Calculated properties

With HSE06, we obtain for Br5K2Sb [C2, no. 5] a calculated energy band gap of 2.2 eV.
With AM05, we obtain for Si5Ta2Zr4 [C2/m, no. 12] a calculated energy band gap of 0.0 eV.
With HSE06, we obtain for the (010) surface of Cd2MgO4Zn [C2/m, no. 12] (film thickness 6.3 Å) a calculated energy band gap of 1.4 eV.
With PBEsol, we obtain for AsGa2In2N3 [Cm, no. 8] a calculated energy band gap of 0.0 eV.
With r2SCAN, we obtain for the (11-20) surface of AgCrTe2 [R-3m, no. 166] (film thickness 3.9 Å) a calculated energy band gap of 0.0 eV.
With HSE06, we obtain for the (101) surface of NbPd2Al3 [P4/mmm] (11.3 Å film) a calculated energy band gap of 0.0 eV.
Calculations on a thin film exposing the (0001) face of In3Pt2 (thickness ≈ 11 Å, Sn substituted for the outermost In) with r2SCAN yield a calculated energy band gap of 0.0 eV.
With HSE03, we obtain for the (101) surface of TaTi [P4/mmm, no. 123] (film thickness 10.3 Å) a calculated energy band gap of 0.0 eV.
With HSE06, we obtain for GaInSSe [Pmn2_1, no. 31] a calculated energy band gap of 1.9 eV.
With HISS, we obtain for the (110) surface of CuHfMgZn [F-43m, no. 216] (film thickness 4.5 Å) a calculated energy band gap of 0.0 eV.
Calculations on the (001) surface of STeW [F-43m, no. 216] (film thickness 15.2 Å) with HSE06 yield a calculated energy band gap of 0.0 eV.
With HISS, we obtain for VZn8 [I4/mmm] a calculated energy band gap of 0.0 eV.
With HISS, we obtain for the (10-11) surface of N2W [P6_422, no. 181] (film thickness 15.8 Å) a calculated energy band gap of 1.3 eV.
With HSE06, we obtain for the (100) surface of BaZn2Sb2 [P4/nmm] (7.6 Å film) a calculated energy band gap of 0.0 eV.
With PBEsol, we obtain for the (10-10) surface of Al6IrSi2 [P-62m, no. 189] (film thickness 11.5 Å) a calculated energy band gap of 0.0 eV.
Calculations on the (100) surface of Ga2InP3 [C2/m, no. 12] (film thickness 11.9 Å) with HSE06 yield a calculated energy band gap of 1.1 eV.
With HISS+SOC, we obtain for the (010) surface of CaLa2HfO6 [P21/c] (6.0 Å film) a calculated energy band gap of 4.9 eV.
Calculations on S3SeSnV [Ima2, no. 46] with r2SCAN yield a calculated energy band gap of 0.0 eV.
With HSE06, we obtain for the (100) surface of Ag2Cu4Ni [I4mm, no. 107] (film thickness 4.1 Å) a calculated energy band gap of 0.0 eV.
With HISS, we obtain for Ga4LaRhSi2 [P4/mmm, no. 123] a calculated energy band gap of 0.0 eV.
With HSE06, we obtain for Hf2O7PbZr [P2_1/m, no. 11] a calculated energy band gap of 4.3 eV.
Calculations on the (010) surface of SrAg2InGa [Imm2] (6.7 Å film) with HSE06 yield a calculated energy band gap of 0.0 eV.
With DD-RSH-CAM, we obtain for MgO6Sn4Zn [Pm, no. 6] a calculated energy band gap of 2.2 eV.
Calculations on Rh3V2 [Immm, no. 71] with HSE06 yield a calculated energy band gap of 0.0 eV.
Calculations on AgZn4 [C2/m, no. 12] with PBEsol yield a calculated energy band gap of 0.0 eV.
Calculations on BrClI2Zr [C2, no. 5] with r2SCAN0 yield a calculated energy band gap of 4.2 eV.
Calculations on the (010) surface of AgCdInS3 [Cm, no. 8] (film thickness 4.1 Å) with HISS yield a calculated energy band gap of 3.1 eV.
With r2SCAN+D3(BJ), we obtain for the (001) surface of BaGaLiP2 [C2/m, no. 12] (film thickness 8.3 Å) a calculated energy band gap of 1.0 eV.
Calculations on the (010) surface of Mg3O4Zn [Cm, no. 8] (film thickness 8.2 Å) with HISS yield a calculated energy band gap of 5.0 eV.
Experiment gives bulk BHf (phase not stated) a band gap of 0 eV (a metal, no gap). With PBEsol, we obtain for the (100) surface of BHf [Cmcm, no. 63] (film thickness 10.5 Å) a calculated energy band gap of 0.0 eV.
As measured, bulk AgLaSb2 (P4/nmm) has a band gap of 0 eV (a metal, no gap). Calculations on the (100) surface of AgLaSb2 [P4/nmm, no. 129] (film thickness 8.8 Å) with r2SCAN+D3(BJ) yield a calculated energy band gap of 0.0 eV.
Calculations on Ag3KS2Se2Zr [Cmm2, no. 35] with PBEsol yield a calculated energy band gap of 1.1 eV.